First-principles data

14H-SiC (-1.2% equibiaxial strain in (0001)) was studied in DFT-PBEsol, where its atomic volume equals 10.2 Å^3/atom. Experiment gives unstrained SiC (P3m1) a volume of 10.35 Å³/atom (diffraction). Within DFT-PBEsol, A15 PtMo3 (uniaxial strain ε = -0.8% along [111]) is found to have a density of states within about 0.2 eV of the Fermi energy of 1.006 states/eV per atom, a strain energy of 0.429 meV/atom and a uniaxial tensile stress (negative in compression) of -1.187 GPa. ScPb2SbO6 (P4/mmm) (at 4 GPa) was studied in DFT-r2SCAN, where its atomic volume equals 13.1 Å^3/atom. GaIn4P4As (Cm) (-1% equibiaxial strain in (001)) was studied in DFT-PBEsol, where its lattice constant a equals 21.23 Å, its b equals 4.077 Å, its lattice parameter c equals 5.881 Å, its volumetric mass density equals 4.931 g/cm^3, its mean nearest-neighbour distance equals 2.473 Å and its shortest As nearest-neighbour distance equals 2.588 Å. Within DFT-PBE, a freestanding sheet of MoHfSe2Te2 (remark: doubtful) is found to have a vacuum work function of 5.01 eV. Within MACE-MPA-0 (machine-learned potential), Ta3Zr2N5 (R-3m) is found to have a modulus of rigidity (Hill average) of 76.50 GPa, a Young's modulus (Voigt–Reuss–Hill average) of 212.1 GPa, a C11 of 418.0 GPa, a C12 of 258.9 GPa, a C13 of 268.0 GPa and a C33 of 372.6 GPa. Ta5NbV2C8 (P2/m) was studied in PET-MAD-S 1.6 (machine-learned potential), where its lowest zone-centre optic mode frequency (negative when imaginary) equals 66.11 1/cm. L12 CuPt3 (Pm-3m) was studied in EAM (force field), where its modulus of rigidity (Hill average) equals 75.36 GPa, its Young's modulus (Voigt–Reuss–Hill average) equals 206.4 GPa, its C11 equals 330.0 GPa, its C12 equals 229.2 GPa and its C44 equals 98.67 GPa. Nb (+0.75% equibiaxial strain in (001)) was studied in r2SCAN+SOC, where its calculated band gap equals 0.00 eV. As measured, unstrained Nb (Im-3m) has a band gap of 0 eV (a metal, no gap). Within DFT-PBEsol, a freestanding sheet of FeRuBr6 (isotropic in-plane strain of -1.6%) (remark: doubtful) is found to have a mean nearest-neighbour distance of 2.472 Å, a thickness between the outermost atoms of 2.862 Å, a shortest Br nearest-neighbour distance of 2.466 Å and a maximum distance from Br to its first-shell neighbors of 2.507 Å. Cd4ZnSe2Te3 (Imm2) was studied in DFT-PBEsol, where its formation energy per atom equals -0.44 eV per atom. Co (Fm-3m) (spins ferromagnetic) was studied in DFT-r2SCAN, where its density of states within about 0.4 eV of the Fermi energy equals 0.725 states/eV per atom, its spin polarization near E_F equals -65.41 %, its largest single-site spin moment (m_max) equals 1.892 Bohr magnetons, its orientationally averaged unscreened plasma frequency equals 7.943 eV and its direction-averaged resistivity scaling figure of merit (ρ_0λ) equals 5.875 10⁻¹⁶ Ω m². When Co (P63/mmc) is measured, the plasma energy is 3.97 eV (Drude fit by eye to infrared optical constants) and the product of resistivity and mean free path is 12.2 10⁻¹⁶ Ω m² (film, by Fuchs' model, Fuchs-Sondheimer fit of resistivity against thickness). When Co (cubic close-packed (fcc), nanocrystalline, Fm-3m) is measured, the ordered moment is 1.8 μB (film, 21.6 nm, for Co, 300 K, SQUID magnetometry).